Crystal  Symmetry  System  Theory  Result  expt.
Li2PtO3  C2/m  at 5 GPa  HSE06  calculated minimum direct band gap 3.885 eV  Li2PtO3 (C2/m) at ambient pressure: band gap = 2.3 eV (UV-visible reflectance)
YScV2O8  I-4  +1.5% biaxial strain in the (001) plane  HSE06  calculated minimum direct band gap 4.107 eV  -
LuScNb2O8  I-4m2  -  M06-SX  calculated minimum direct band gap 6.000 eV  -
SnSiO4  Cmmm  -1.5% biaxial strain in the (001) plane  QSGW  calculated minimum direct band gap 5.909 eV  -
ordered Cd$_{0.75}$Zn$_{0.25}$Se  #160  -  HSE06  calculated minimum direct band gap 1.552 eV  -
Sc2InN3  P-3m1  +0.5% uniaxial strain along [0001]  GW (G0W0 from r2SCAN)  calculated minimum direct band gap 3.281 eV  -
MgLaNO  Pmc21  -  PBEsol  calculated minimum direct band gap 1.030 eV  -
ScTl$_{2}$InCl$_{6}$  #146  -1.5% uniaxial strain along [1-100]  HSE06  calculated minimum direct band gap 3.702 eV  -
SrCu$_{2}$SiS$_{3}$Se  #1  -  HSE06  calculated minimum direct band gap 2.622 eV; harmonic mean of the directional hole effective masses 0.749 m₀; G$_{VRH}$ 18.88 GPa; E$_{Hill}$ 49.01 GPa; Poisson's ratio (Voigt–Reuss–Hill average) 0.298; speed of sound (longitudinal, polycrystalline) 4.045 km s⁻¹  -
MgTl$_{2}$SiTe$_{4}$  #121  +1.5% uniaxial strain along [100]  PBEsol  calculated minimum direct band gap 0.445 eV  -
quicklime  #194  +1.5% biaxial strain in the (0001) plane  LDA  calculated minimum direct band gap 3.239 eV  unstrained CaO (phase not stated): smallest direct gap = 6.88 eV (2 K, at X)
Cu2InAlO4  C2/m  -  evGW0@r2SCAN  calculated minimum direct band gap 2.709 eV  -
BeZnGe$_{2}$As$_{4}$  #82  -  HSE06  calculated minimum direct band gap 1.569 eV  -
Rb$_{2}$Cu$_{2}$SSe  #38  -  HISS+SOC  calculated minimum direct band gap 3.052 eV  -
Ca$_{2}$HgO$_{2}$Cl$_{2}$  #12  -  evGW@r2SCAN  calculated minimum direct band gap 6.817 eV  -
MgCu$_{2}$GeTe$_{3}$Se  #8  -  HSE06  calculated minimum direct band gap 1.015 eV; harmonic mean of the directional hole effective masses 0.278 m₀  -
TiClI$_{3}$  #186  at 3 GPa  r2SCANh  calculated minimum direct band gap 2.370 eV  -
MgY$_{2}$Te$_{4}$  #166  -  rVV10  calculated minimum direct band gap 1.792 eV  -
ordered Ge$_{0.125}$Si$_{0.875}$C  #216  -  PBEsol+D3(BJ)  calculated minimum direct band gap 1.331 eV  -
barium hexafluorozirconate  #67  +1.5% biaxial strain in the (001) plane  HSE06  calculated minimum direct band gap 8.774 eV; strain-induced change in total energy 2.484 meV/atom; avg. in-plane stress (+ = tension) 1.760 GPa  -
AlInGa2S4Se2  P1  +1.6% uniaxial strain along [010]  DD-RSH-CAM  calculated minimum direct band gap 2.237 eV  -
silver metaborate  #122  -  HSE06  calculated minimum direct band gap 3.333 eV  -
Ga$_{2}$TaNbO$_{8}$  #65  -  LC-ωPBE  calculated minimum direct band gap 8.875 eV  -
ordered Cd$_{0.5}$Mg$_{0.5}$S  #31  -1.2% uniaxial strain along [001]  HSE06  calculated minimum direct band gap 3.069 eV  -
ZrSSe  #156  at 4.5 GPa  PBE0  calculated minimum direct band gap 2.437 eV  -
MgCd$_{2}$ZnSe$_{4}$  #25  -  mBJ  calculated minimum direct band gap 2.464 eV  -
Ag$_{3}$SbTe$_{3}$  #161  -  GW (G0W0 from r2SCAN)  calculated minimum direct band gap 1.445 eV  -
As2Se3  R-3m  +3.6% biaxial strain in the (0001) plane  r2SCAN+D3(BJ)  calculated minimum direct band gap 0.237 eV  unstrained As2Se3 (phase not stated): smallest direct gap = 2.2 eV (single crystal, optical absorption and photoconduction)
SrPb$_{3}$S$_{4}$  #166  -0.5% uniaxial strain along [1-100]  mBEEF  calculated minimum direct band gap 1.448 eV  -
SrCaO2  P4/mmm  at 8 GPa  HSE06  calculated minimum direct band gap 4.882 eV  -
Zr4S5Se3  Cm  -  HISS+SOC  calculated minimum direct band gap 1.328 eV  -
CuAlSnTe$_{4}$  #82  -  HSE06  calculated minimum direct band gap 1.301 eV  -